Simulation summary

With DFT (r2SCAN), we obtain for ordered In0.5Ga0.5P (P3m1) (-2.4% biaxial strain in the (0001) plane) a calculated bandgap energy of 1.18 eV. As measured, unstrained In0.5Ga0.5P (alloy, F-43m) has a band gap of 1.9 eV (295 K).

With PBE0@PBE, we obtain for tetragonal zirconium dioxide a calculated bandgap energy of 6.78 eV. As measured, ZrO2 (P42/nmc) has a band gap of 5.8 eV (tetragonal).

With HSEsol, we obtain for 2H-copper indium oxide a calculated bandgap energy of 1.70 eV.

With MACE-MPA-0 (machine-learned potential), we obtain for Hg2MgSTe2 (Imm2) (+1% uniaxial strain along [100]) (remark: without LO-TO splitting) a maximum zone-center phonon frequency (no LO-TO splitting) of 264 cm⁻¹.

With DFT (LDA), we obtain for chromium(III) telluride (R-3) a cell volume per atom of 22.8 Å³/atom. When Cr2Te3 (P-31c) is measured, the volume is 24.27 Å³/atom (diffraction).

With DFT (PBEsol), we obtain for Au4InBi (R3) (-1.5% uniaxial strain along [0001]) a cell volume per atom of 20.1 Å³/atom.

Calculations on rock-salt silver(I) bromide with PBEsol+D3(BJ) yield a calculated Eg^dir of 2.736 eV. Experimentally, AgBr (phase not stated) has a smallest direct gap of 4.44 eV (4.2 K, exciton peak plus binding energy, optical absorption).

Calculations on ZrAl3-type Pd3In (I4/mmm) (started as I4/mmm (form 1)) with PET-OMAD-S (machine-learned potential) yield a c44 of 81.57 GPa, an isotropic Poisson ratio (VRH) of 0.356, a polycrystalline longitudinal sound velocity of 4.458 km s⁻¹, a polycrystalline transverse sound velocity of 2.108 km s⁻¹ and an elastic-constant Debye temperature TD of 282.5 K.

Calculations on PdIn4 (Ccce) with DFT (LDA) yield a N(E) within ~0.2 eV of EF of 0.514 states/eV per atom.

Calculations on CuVOTe (P4/nmm) with DFT (PBEsol) yield a magnetic moment per atom of 0.52 μB per atom.

Calculations on Sr2Mn2O5 (P4/mmm) (started as P4/mmm) with DFT (PBEsol) (remark: not the ground state) yield a cell volume per atom of 12.2 Å³/atom. Measurements on Sr2Mn2O5 (Pbam) find a volume of 12.58 Å³/atom (diffraction).

With PET-OMat-S (machine-learned potential), we obtain for TiWAl2 (Pmmm) (+2.25% shear strain between [001] and [010]) an E_strain of 2.522 meV per atom and a shearing stress (τ) of 2.283 GPa.

Calculations on ZrLiPb2 (P4/nmm) with vdW-DF-cx yield a N(E) within ~0.2 eV of EF of 0.566 states/eV per atom.

With GLLB-SC, we obtain for PbTiO3 (Amm2) a hole effective mass (harmonic mean over directions) of 0.562 m_e.

Calculations on wurtzite aluminum arsenide with PET-OMat-S (machine-learned potential) yield a c44 of 34.44 GPa.

Calculations on molybdenum mononitride (P63/mmc) (+0.8% biaxial strain in the (0001) plane) with SevenNet-l3i5 (machine-learned potential) yield an E_strain of 2.292 meV per atom and an average in-plane stress (σxx + σyy)/2 (tensile > 0) of 4.394 GPa.